First-principles data

AgCuGaInSe₄ (#82), +2% biaxial strain parallel to (100) | hybrid DFT (HSE06) | lattice constant c: 11.63 Å | density: 5.510 g/cc | mean nearest-neighbour (NN) spacing: 2.491 Å | distance from indium to the closest atom in its first coordination shell: 2.618 Å | maximum distance from In to its first-shell neighbors: 2.621 Å | strain perpendicular to the (100) plane: -2.624 %
C10H5F5Fe (P21/m) | HSE06+D3 (remark: doubtful: two programs disagree under rVV10) | lattice constant c: 6.978 Å; vs experiment: a = 6.632, b = 10.479, c = 7.011 Å (single crystal, 100 K, single-crystal X-ray diffraction, on the paper's own axes)
Br₅CuLi₄ (#160), +1% [112̄0] uniaxial strain | hybrid DFT (HSE06) | lattice constant c: 50.38 Å | density: 3.285 g/cc | mean nearest-neighbour (NN) spacing: 2.517 Å | distance from copper to the closest atom in its first coordination shell: 2.488 Å | maximum distance from Cu to its first-shell neighbors: 2.507 Å | average lateral strain: -0.294 %
In₃Mg₂ (#166), -3% biaxial strain parallel to (112̄0) | DFT (r2SCAN) | lattice constant c: 34.60 Å | density: 5.592 g/cc | mean nearest-neighbour (NN) spacing: 2.984 Å | distance from indium to the closest atom in its first coordination shell: 2.980 Å | maximum distance from In to its first-shell neighbors: 3.547 Å | strain perpendicular to the (112̄0) plane: 4.421 %